compound; symmetry; case; theory; remark; result; observed
Ti2InS; R3m; -; DFT-PBEsol; -; "elastic stiffness constant C13 80.71 GPa; elastic stiffness constant C33 185.4 GPa; elastic stiffness constant C44 81.21 GPa; polycrystalline Poisson's ratio ν (Hill average) 0.258; longitudinal wave velocity of the polycrystalline aggregate 5.782 km/s; transverse wave speed cT in a polycrystalline solid 3.303 km/s"; -
La5YAu4Li2; I4mm; -; DFT-r2SCAN; -; lowest zone-centre optic mode frequency (negative when imaginary) 21.74 cm⁻¹; -
GaAlAsSb; P3m1; -; PET-OMAD-S (machine-learned potential); -; "shear modulus (VRH average) 29.87 GPa; E_VRH 75.96 GPa; elastic stiffness constant C11 97.22 GPa; elastic stiffness constant C12 38.42 GPa; elastic stiffness constant C13 28.10 GPa; elastic stiffness constant C33 115.8 GPa"; -
TiV2; Cmmm; -; DFT-HSE06; -; B0 166 GPa; -
Co2MnIn; Fm-3m; -; PBEsol+DMFT; -; "largest lasting magnetic moment of any d shell in the paramagnetic regime 3.586 μB; max. instantaneous d moment 3.740 μB"; -
BaZnAl3; I4mm; -; DFT-r2SCAN; -; "DOS within ~0.2 eV of EF 0.329 states/eV per atom; polarization-averaged intraband plasma energy 4.509 eV; ωp (basal plane) 4.962 eV; Drude ħω_p (c-axis component) 3.429 eV; product of resistivity and electron mean free path, averaged over directions 18.60 10⁻¹⁶ Ω m²; in-plane ρλ product 16.29 10⁻¹⁶ Ω m²"; -
NiTeSe4; P-1; -; r2SCAN+rVV10; without LO-TO splitting; highest-frequency Γ mode without LO–TO splitting 255 cm⁻¹; -
Au2Ga2SeTe3; C2; -; DFT-PBEsol; without LO-TO splitting; highest-frequency Γ mode without LO–TO splitting 213 cm⁻¹; -
Y4AgZn; P4/mmm; -; DFT (LDA); -; DOS within ~0.2 eV of EF 1.377 states/eV per atom; -
BaCF; C2/m; -; PET-MAD-S 1.6 (machine-learned potential); -; ΔHf -2.19 eV/atom; -
GaAlSb2S6; R3m; -; HSE06+D3(BJ); -; theoretical minimum direct band gap 1.186 eV; -
Si3CGe2; I-4m2; -; HSEsol; -; DOS within ~0.2 eV of EF 0.023 states/eV per atom; -
Mg2C; Fm-3m; (001) plane strained biaxially by +3%; DFT-r2SCAN; -; volume 14.1 A^3/atom; -
cubic Laves phase TaCr2; -; +2% uniaxial deformation along [111]; PET-OMAD-S (machine-learned potential); -; lowest zone-centre optic mode frequency (negative when imaginary) 140.5 cm⁻¹; -
Hf2MoVN2; Pm; -; DFT-HSE06; -; theoretical bandgap 0.00 eV; -
HgZnPb2Bi4; I-4; -; SevenNet-l3i5 (machine-learned potential); doubtful: it relaxed to a cell whose proportions differ from the given one's by over 8%; volume 39.4 A^3/atom; -
AgCuIn2Se4; I-4; at 4 gigapascals; DFT-r2SCAN; -; "a-axis length 5.819 Å; c-axis lattice parameter 11.67 Å; calculated density 6.026 g/cc; average nearest-neighbor distance 2.448 Å"; -
PtTiNb2S8; P3m1; +2.4% biaxial strain in the (0001) plane; GFN1-xTB (tight binding); doubtful: it relaxed to a cell whose proportions differ from the given one's by over 8%; "DOS within ~0.4 eV of EF 1.100 states/eV per atom; strain energy 5.887 meV per atom; average of the two in-plane principal stresses (tension taken as positive) 2.204 GPa"; -
KNaTl2I4; P2/m; +3% uniaxial deformation along [100]; evGW@r2SCAN; -; theoretical minimum direct band gap 4.821 eV; -
Ca2In; I4/mmm; -; DFT-r2SCAN; -; volume 33.3 A^3/atom; Ca2In (Pnma): volume 32.53 Å³/atom (diffraction)
PtMn; Pm-3m; -; DFT-HSE06; not the ground state; "DOS within ~0.2 eV of EF 0.345 states/eV per atom; spin polarisation of the electronic states near the Fermi level -23.29 %; max. atomic spin moment ms 4.347 μB"; PtMn (P4/mmm): ordered moment 4.3 μB (for Mn, atomically ordered)
Rh5Pt; Cmmm; -; DFT-PBEsol; -; "DOS within ~0.2 eV of EF 1.415 states/eV per atom; shear modulus (VRH average) 163.7 GPa; E_VRH 414.5 GPa; polycrystalline Poisson's ratio ν (Hill average) 0.266; longitudinal wave velocity of the polycrystalline aggregate 5.996 km/s; transverse wave speed cT in a polycrystalline solid 3.385 km/s"; -
Ti3TaCN3; P4/mmm; -; optB88-vdW; doubtful: it includes the strain energy of another functional's geometry; ΔHf -1.59 eV/atom; -
ZrSc7As4; I-42m; -; DFT-HSE06; -; ΔHf -1.09 eV/atom; -
CdInAlTe4; I-4; -; DFT-r2SCAN; -; lowest zone-centre optic mode frequency (negative when imaginary) 50.02 cm⁻¹; -
KNa2PO3S; Cm; -; HSE06+BSE; -; "exciton binding energy (lowest direct state) 1.496 eV; photon energy of the first optically allowed exciton resonance 4.654 eV; refractive index at 589 nm including excitonic effects 1.788"; -
CuAu-ordered GaAlN2; -; strained +1.12% in shear between [100] and [001]; MACE-MPA-0 (machine-learned potential); -; "strain energy 0.683 meV per atom; shear stress component 1.755 GPa"; -
L12 TaRh3; -; -2.4% uniaxial deformation along [001]; TM; -; volume 14.3 A^3/atom; unstrained TaRh3 (Pm-3m): volume 14.38 Å³/atom (diffraction)
BeHg2Se3; Cmc21; -; DFT-r2SCAN; -; ΔHf -0.46 eV/atom; -
SnSi3; Cmcm; -; DFT-r2SCAN; -; volume 23.4 A^3/atom; -
La2Cu2Zn; Immm; -; r2SCAN+rVV10; -; volume 21.4 A^3/atom; -
W3Rh5; Amm2; at 1.5 gigapascals; DFT-r2SCAN; -; "longest center-to-vertex distance in the W coordination polyhedron 2.805 Å; volume change -0.477 %"; -